Simulation summary

| formula | symmetry | case | experiment | method | remark | result |
|---|---|---|---|---|---|---|
| Li2MnPt9 | P4/mmm, #123 | - | - | Meep, on r2SCAN | - | wire-grid extinction ratio at 248 nm 17.7 dB; wire-grid transmittance at 248 nm 45 % |
| Tm2C2Te | C2/c, #15 | temperature: 300 | - | Boltzmann equation in PET-OMat, on a structure that the potential relaxed and DFT didn't | without scattering by electrons; metallic, and in good metals electrons carry most of the heat; the lattice part leaves out scattering by electrons, so may be too high | lattice thermal conductivity along b at 300 K by the Boltzmann equation in a learned potential 1.16 W/(m K); lattice thermal conductivity along c at 300 K by the Boltzmann equation in a learned potential 1.42 W/(m K) |
| V3TcB4 | Pmm2, #25 | - | - | r²SCAN | - | shear modulus 227 GPa; Young's modulus 545 GPa |
| Sc5CO5 | C2/m, #12 | - | - | r²SCAN | - | shear modulus 116 GPa; Young's modulus 285 GPa |
| Fe5Co3 | Im-3m | - | - | r²SCAN | - | density 8.30 g/cm³; energy above competing phases -1 meV/atom; cohesive energy 4.86 eV/atom; states at Fermi level 0.24 per eV per atom |
| CsGaPH | P3m1, #156 | - | - | HSE06 | - | calculated band gap 2.28 eV |
| SrTiN2 | P4/nmm, #129 | - | - | r2SCAN+rVV10 | - | bulk modulus 134 GPa |
| Sc3Al5O12 | Ia-3d, #230 | gap: G0W0, wavelength: 193, thickness: 500 | - | r2SCAN with independent particles and G0W0's gap, where absorption reaches 1 per μm | 0.35 eV above the gap | photon energy at which absorption reaches 1 per μm 7.46 eV |
| Ga2Ti2O7 | P-1, #2 | - | - | r2SCAN, at 300 K with vibrations | - | volume at 300 K with vibrations by r2SCAN 10.27 Å³ per atom |
| Ba9Ca3La4Fe8O30 | P1 | - | - | r2SCAN+U | - | shear modulus 50 GPa; Young's modulus 128 GPa |
| Cu2MgGeTe4 | I-42m, #121 | - | - | r²SCAN | - | lattice thermal conductivity along a at 300 K by the Boltzmann equation in r2SCAN 6.86 W/(m K); lattice thermal conductivity along b at 300 K by the Boltzmann equation in r2SCAN 6.86 W/(m K); lattice thermal conductivity along c at 300 K by the Boltzmann equation in r2SCAN 5.55 W/(m K); free path beyond which half of the heat is carried at 300 K by the Boltzmann equation in r2SCAN 106.0 nm; mean lattice thermal conductivity with one isotope of each element at 300 K by the Boltzmann equation in r2SCAN 6.55 W/(m K); share of the heat-carrying phonons' scattering that is by four-phonon collisions at 300 K by the Boltzmann equation in r2SCAN 16.5 % |
| ScAlO3 | P6_3cm, #185 | - | - | HSE06 | - | calculated least direct gap 6.35 eV |
| CsCdI3 | P63/mmc | - | - | TASK | - | calculated excess of the least direct gap over the band gap in TASK 0.01 eV |
| Zn3Zr2O7 | Cmc2_1, #36 | - | - | r²SCAN | - | net moment 0.00 μB/atom |
| V4O7 (001) surface | P-1, #2 | - | - | r²SCAN | - | surface energy 1.12 J/m2 |
| MgZrSb | I4/mmm, #139 | - | - | r²SCAN | - | shear modulus 39 GPa; Young's modulus 99 GPa |
| half-Heusler TiNiSn | F-43m, #216 | - | volume = 17.44 Å³/atom (diffraction) | r2SCAN+rVV10 | - | volume 17.0 Å³/atom |
| Gd3BiO3 | C2/m, #12 | gap: HSE06 | - | r2SCAN with the gap of HSE06, with independent particles | - | thickness for an optical density of 3 at 193 nm 77 nm; film's refractive index n at 193 nm 1.83; film's extinction coefficient k at 193 nm 1.38 |
| Pb2Sn2As3 | R-3m, #166 | - | - | rev-vdW-DF2 | - | energy of formation -0.09 eV/atom |
| Sc3Ir4Al (112) surface | Pmmm, #47 | - | - | r²SCAN | - | surface energy 2.04 J/m2 |
| Bi2OS2 | P4/nmm, #129 | - | - | PBEsol, with HSE06's band energies | - | weighted electron mobility, the mobility times the density-of-states mass to the power 3/2 280 cm²/(V s); electron mobility along c, where the crystal is tetragonal, trigonal or hexagonal 3 cm²/(V s) |
| Al4GeO8 | C2/m, #12 | - | - | HSE06, of the electrons alone, at long wavelengths | - | refractive index 1.724; birefringence 0.061 |
| Ag2MgGeS4 | Pc, #7 | temperature: 300 | - | Boltzmann equation in r2SCAN | - | mean lattice thermal conductivity at 300 K by the Boltzmann equation in r2SCAN 0.58 W/(m K); lattice thermal conductivity in its worst direction at 300 K by the Boltzmann equation in r2SCAN 0.54 W/(m K); ratio of the best direction's lattice thermal conductivity to the worst's at 300 K by the Boltzmann equation in r2SCAN 1.14; mean width of the phonons, as a share of their frequency, at 300 K by the Boltzmann equation in r2SCAN 5.16 %; share of the lattice thermal conductivity that is tunnelling between modes at 300 K by the Boltzmann equation in r2SCAN 28.32 % |
| Cd2O(OH)2 | P-3m1, #164 | - | - | r²SCAN | - | electronic permittivity 3.96 |
| Cu3Mg2SbO6 | R-3c, #167 | - | - | HSE06 | - | calculated band gap 2.50 eV |
| Ti3Co5 (010) surface | Cmmm, #65 | - | - | r²SCAN | - | surface energy 2.34 J/m2 |
| Sr2CuO2Cl | R-3m, #166 | - | - | r²SCAN | - | density 3.99 g/cm³; energy above competing phases -1 meV/atom; cohesive energy 4.80 eV/atom |
| MgCdSe2 | Pna2_1, #33 | - | - | r²SCAN | - | shear modulus 16 GPa; Young's modulus 43 GPa |
| Sc8N5 (10-17) surface | R-3m, #166 | - | - | r²SCAN | - | work function 3.08 eV |
| CaAl2O4-II | - | temperature: 300 | - | HSE06 | - | share of the heat-carrying phonons' scattering that is by four-phonon collisions at 300 K by the Boltzmann equation in HSE06 15.6 %; free path beyond which half of the heat is carried at 300 K by the Boltzmann equation in HSE06 3.1 nm |
| Y4AgIn3 | P4/mmm, #123 | - | - | r²SCAN | - | calculated band gap 0.00 eV |
| Te4O9 | R-3, #148 | - | - | G0W0@r2SCAN, before the exciton | - | calculated band gap by G0W0, before the exciton 4.16 eV |